Computed values

compound & space group & case & method & remark & result & measured \\
\hline
Tl$_{2}$AlF$_{5}$ & No. 123 & (100) surface plane & r2SCAN+rVV10 & - & surface energy σ 0.18 J m-2 & - \\
20 µm of 4H-BP, doped to 4e15 cm⁻³ & - & - & PBEsol & - & ΔE$_{f}$ relative to the binaries 2.0 meV per atom & - \\
UPt & No. 63 & - & r²SCAN & - & mass density 15.70 g/cc; formation energy with respect to competing phases -78 meV per atom; cohesion energy 6.42 eV per atom; DOS(E$_{F}$) 1.18 per eV per atom & - \\
ScMg$_{2}$ & No. 63 & - & r²SCAN & - & average volume per atom 23.4 Å3/atom & - \\
LiYPd$_{2}$ & No. 225 & - & r²SCAN & - & E$_{form}$ -0.66 eV per atom & - \\
AcCuAlSi$_{2}$ & No. 107 & (110) surface plane & r²SCAN & - & surface energy σ 0.98 J m-2 & - \\
K$_{2}$CuNbSe$_{4}$ & No. 70 & - & r2SCAN+rVV10 & - & mass density 4.02 g/cc; cohesion energy 4.03 eV per atom & - \\
La$_{2}$PdAu & No. 11 & - & r²SCAN & - & mass density 9.05 g/cc; formation energy with respect to competing phases 6 meV per atom; cohesion energy 4.70 eV per atom; DOS(E$_{F}$) 0.87 per eV per atom & - \\
CeNiBi & P63/mmc & - & r2SCAN+rVV10 & - & calculated electronic band gap 0.00 eV & - \\
lithium fluoride & - & - & r²SCAN & - & average volume per atom 7.9 Å3/atom & volume = 8.17 Å³/atom (diffraction) \\
SnSe with Na impurities at 10^16 cm⁻³, grown at 300 °C under conditions corresponding to 1 on a scale from anion-poor (0) to anion-rich (1) & - & - & our DFT code (r2SCAN) & in holes, at the solubility limit & log10 of the doping limit in cm⁻³ 19.93 & - \\
thenardite-type cadmium orthosilicate & - & - & r2SCAN+rVV10 & - & E$_{form}$ -2.12 eV per atom & - \\
BaHo2PdO5 & P4/mbm & - & r²SCAN & - & average volume per atom 13.6 Å3/atom & volume = 13.84 Å³/atom (diffraction) \\
hexagonal 4H-SiC with Al at a doping level of 10^20 cm⁻³ (growth conditions: 1400 °C, anion share 1) & - & - & VASP (PBEsol) & - & log10 of the free hole concentration p in cm⁻³ 19.40; acceptor energy level 0.160 eV; log10 of the number of compensating elementary charges per cm³ 15.36; μ − μ$_{sat}$ 0.100 eV & - \\
thorium tritelluride & No. 11 & - & r2SCAN+rVV10 & - & mass density 7.15 g/cc; formation energy with respect to competing phases -24 meV per atom; cohesion energy 4.63 eV per atom & density = 7.44 g/cm³ (ZrSe3 type, monoclinic, X-ray density, X-ray diffraction) \\
CsSbO$_{2}$ & No. 15 & (021) surface plane & r2SCAN+rVV10 & - & surface energy σ 0.39 J m-2 & - \\